DFT results

Task: estimate the r2SCAN+D3(BJ) result for a sheet of Janus SnSSe (P3m1) (5 layers).
Answer: calculated lowest direct bandgap 0.911 eV

Q: What does PBEsol give for GaScO3 (R32)?
A: The polycrystalline shear modulus in the Voigt-Reuss-Hill approximation is 83.96 GPa, the modulus of elasticity (Hill average) is 221.1 GPa, the elastic constant C11 is 338.5 GPa, the elastic constant C12 is 162.0 GPa, the elastic constant C13 is 131.8 GPa and the elastic constant C33 is 289.2 GPa.

Task: estimate the PBEsol result for CoFeTi2O6 (R3).
Answer: net spin moment 0.7 Bohr magnetons per atom

Task: estimate the LDA result for a freestanding sheet of MgCl2 (magnesium chloride) (Pmma) (3-layer slab).
Answer: E_vac − E_VBM 7.7 eV

Q: What does r2SCAN+D3(BJ) give for Nb substituting for W (next to 6 Te) in WSeTe (P-6m2) (1 in 8)?
A: The cell parameter a is 3.421 angstrom, the lattice parameter c is 13.69 angstrom, the average nearest-neighbor distance at the 6-coordinate dopant site is 2.760 angstrom and the relative change in volume per atom is 1.186 %.

Task: estimate the PBE result for a (010)-oriented surface of Ta2O5 (tantala) (Pmmn) (6.6 Å thin film).
Answer: E_vac − E_VBM 5.6 eV

Task: estimate the PBEsol result for the Ge2N2O (110) surface (Cmc21) (19.7 Å thin film).
Answer: E_vac − E_VBM 6.6 eV

Task: estimate the PBE result for CoNiAl2 (P4/mmm).
Answer: cell parameter a 2.889 angstrom and lattice parameter c 5.701 angstrom

Measurements on InN (P63mc) find an electron affinity of 5.8 eV.
Task: estimate the PBE result for the zinc blende indium nitride (110) surface (12.5 Å thin film).
Answer: electron affinity χ 4.8 eV

Task: estimate the PBEsol result for the HgCdSeTe (11-20) surface (R3m) (6.7 Å thin film).
Answer: E_vac − E_VBM 5.3 eV

Measurements on CsBSe3 (P21/c) find a volume of 28.56 Å³/atom (diffraction).
Q: What does PET-OMAD-S (machine-learned potential) give for CsBSe3 (P21/c)?
A: The cell volume per atom is 28 Å^3/atom.

Q: What does PBEsol give for HfTiCN (P4/mmm) (remark: without LO-TO splitting)?
A: The highest optical phonon frequency at Γ is 621 1/cm.